vdW-DF3-opt2 run on cubic Laves phase LuAl2 in Fd-3m finished: lattice constant a = 7.699 Å [measured: a = 7.743 Å (X-ray diffraction)]
r2SCAN run on La4Cu6MnS10 (lanthanum copper manganese sulfide) in P-1 finished: lattice constant a = 6.604 Å, lattice constant b = 7.301 Å, lattice constant c = 8.822 Å, cell angle α = 83.56 degrees, cell angle β = 74.30 degrees, cell angle γ = 89.86 degrees
LDA run on CeNiC2 in Amm2 finished: lattice constant a = 3.759 Å, lattice constant b = 4.466 Å, lattice constant c = 5.851 Å [measured: a = 3.876, b = 4.548, c = 6.161 Å (orthorhombic CeNiC2 type, 300 K, neutron powder diffraction, on the paper's own axes)]
r2SCAN+rVV10 run on Hg3Se2Br2 in C2/m finished: formation energy = -0.4 eV/atom
HSE06+D3 run on Gd3Ga5O12 garnet finished: Debye temperature = 518 K [measured: Debye temperature 520 K]
r2SCAN+D3 run on cadmium ferrite (CdFe2O4) finished: formation energy = -1.5 eV/atom [measured: formation enthalpy -1069.8 kJ/mol]
revPBE run on euclase (BeAlSiO4(OH)) finished: elastic constant C33 = 284 GPa, elastic constant C44 = 95.8 GPa, elastic constant C66 = 73.6 GPa
vdW-DF-cx run on Ca2CuO3 (calcium copper oxide) in Immm finished: formation energy = -2.3 eV/atom
BEEF-vdW, with its ensemble's spread run on orthorhombic SiS2 in Ibam finished: formation energy = -0.7 eV/atom [measured: formation enthalpy -250 kJ/mol (298 K, thermochemical tables)]
revPBE+D3 run on Ca2MgSi2O7 in P-421m finished: isotropic shear modulus = 38.0 GPa, isotropic Young's modulus = 99.9 GPa, isotropic Poisson's ratio = 0.315, elastic constant C11 = 147 GPa, elastic constant C12 = 80.6 GPa, elastic constant C13 = 50.1 GPa [measured: C11 175 GPa (295 K, piezoelectric resonance), C13 66 GPa (295 K, piezoelectric resonance)]
revPBE run on Heusler Co2TiSn in Fm-3m finished: lattice constant a = 6.128 Å [measured: a = 6.077 Å (Heusler)]
r2SCAN, corrected for spin-orbit coupling run on K3SmGa3B12S12I in P6_322 finished: formation energy = -0.9 eV/atom